formula  symmetry  case  experiment  functional  remark  result
LiNiPO4  No. 63  substitutional Ge on the P site, 1-in-6 replacement  undoped LiNiPO4 (Pnma): optical gap = 5.1 eV (powder, main absorption edge in diffuse reflectance)  HSE06  doubtful: the run may have ended in a false, metastable or unconverged electronic or spin state  calculated widest gap near the Fermi level 2.515 eV; calculated gap between filled and empty levels 1.867 eV; net spin moment of the cell 13 μB; largest spin moment on one atom 2.137 μB
SnSi2N4  No. 6  -  -  LDA  -  calculated widest gap near the Fermi level 2.425 eV; calculated gap between filled and empty levels 2.425 eV
CaGeO3  No. 15  -  -  B3PW91  -  calculated widest gap near the Fermi level 5.212 eV; calculated gap between filled and empty levels 5.212 eV
CrGa2AlO6  No. 146  neutral Ga-site vacancy (site 2 of 2), supercell of 40 atoms  -  PBEsol  -  calculated widest gap near the Fermi level 1.063 eV; calculated gap between filled and empty levels 0.040 eV
Y2TaNbO8  No. 8  substitutional Mo on the Ta site, 1-in-4 replacement  -  PBEsol  -  calculated widest gap near the Fermi level 2.595 eV; calculated gap between filled and empty levels 0.288 eV
Li2FeAlO4  No. 31  neutral Fe on the Al site, supercell of 32 atoms  -  WC  -  calculated widest gap near the Fermi level 0.831 eV; calculated gap between filled and empty levels 0.831 eV
ReI3  No. 11  substitutional Mo on the Re site (7-fold site), 1-in-6 replacement  -  HSE06  doubtful  calculated widest gap near the Fermi level 0.794 eV
ilmenite-type ZnSiO3  No. 148  -  -  HSE06  -  calculated widest gap near the Fermi level 5.960 eV; calculated gap between filled and empty levels 5.960 eV
Sr6GeO8  No. 225  substitutional In on the Sr site, 8.33% In-doped  -  HSE06  -  calculated widest gap near the Fermi level 2.383 eV; calculated gap between filled and empty levels 0.000 eV
In3GaAl2As6  No. 8  neutral Al-site vacancy (site 1 of 2), supercell of 36 atoms  -  HSE06  doubtful: the moment doesn't fit the electron count, so bands are partly filled on this k-mesh  calculated widest gap near the Fermi level 0.651 eV; calculated gap between filled and empty levels 0.000 eV; net spin moment of the cell 1.5 μB; largest spin moment on one atom 0.321 μB
In2Ga2Al3As7  No. 8  -  -  r2SCAN+D3(BJ)  -  calculated widest gap near the Fermi level 0.809 eV; calculated gap between filled and empty levels 0.809 eV
AuInCr4S8  No. 216  neutral In on the Cr site, supercell of 28 atoms  -  HISS  -  calculated widest gap near the Fermi level 1.363 eV; calculated gap between filled and empty levels 1.363 eV; net spin moment of the cell 21 μB; largest spin moment on one atom 3.008 μB
pyrite-type SnO2  Pa-3  Ge substituting for Sn, 1 in 16  undoped SnO2 (tetragonal, P42/mnm): band gap = 3.6 eV  HSE06  -  calculated widest gap near the Fermi level 2.652 eV; calculated gap between filled and empty levels 2.652 eV
In5Al3As8  R3m  S substituting for As (site 3 of 8), 1 in 24  -  r2SCAN+D3(BJ)  -  calculated widest gap near the Fermi level 0.489 eV; calculated gap between filled and empty levels 0.000 eV
Na2CdSnCl6  No. 146  -  -  LDA  -  calculated widest gap near the Fermi level 2.659 eV; calculated gap between filled and empty levels 2.659 eV
tetragonal PbTiO3  P4mm  Sr substituting for Pb, 1 in 8  -  HSEsol  -  calculated widest gap near the Fermi level 2.828 eV; calculated gap between filled and empty levels 2.828 eV
Sc2In3Ga3N8  Cm  neutral N vacancy (site 6 of 8), 32-atom cell  -  HSE06  doubtful: the moment doesn't fit the electron count, so bands are partly filled on this k-mesh  calculated widest gap near the Fermi level 1.901 eV; calculated gap between filled and empty levels 0.000 eV; net spin moment of the cell 0.559 μB; largest spin moment on one atom 0.038 μB
InGa7P5As3  No. 6  substitutional C on the P site (site 1 of 5), 1-in-10 replacement  -  AK13  -  calculated widest gap near the Fermi level 1.458 eV; calculated gap between filled and empty levels 0.000 eV
VTaO4  No. 12  neutral Ta-site vacancy, supercell of 36 atoms  -  LDA+U  -  calculated widest gap near the Fermi level 0.891 eV; calculated gap between filled and empty levels 0.075 eV
ZrI2Cl  Amm2  F substituting for Cl, 12.5% F  -  LDA  -  calculated widest gap near the Fermi level 0.653 eV; calculated gap between filled and empty levels 0.000 eV
double perovskite Sr2AlTaO6  Fm-3m  In substituting for Ta, 1 in 4  -  HSE06  -  calculated widest gap near the Fermi level 4.909 eV; calculated gap between filled and empty levels 0.000 eV
CaV2O5  Pmmn  -  -  HSE06  doubtful  calculated widest gap near the Fermi level 3.241 eV
Pb2SeTe  No. 12  -  PbSe0.5Te0.5 (alloy, Fm-3m): band gap = 0.3 eV (300 K, optical gap)  HSE06  -  calculated widest gap near the Fermi level 1.002 eV; calculated gap between filled and empty levels 1.002 eV
Mn3ZnF8  No. 21  neutral F-site vacancy (site 2 of 3), supercell of 36 atoms  -  HSE06  not the ground state  calculated widest gap near the Fermi level 2.079 eV; calculated gap between filled and empty levels 1.230 eV; net spin moment of the cell 44 μB; largest spin moment on one atom 4.498 μB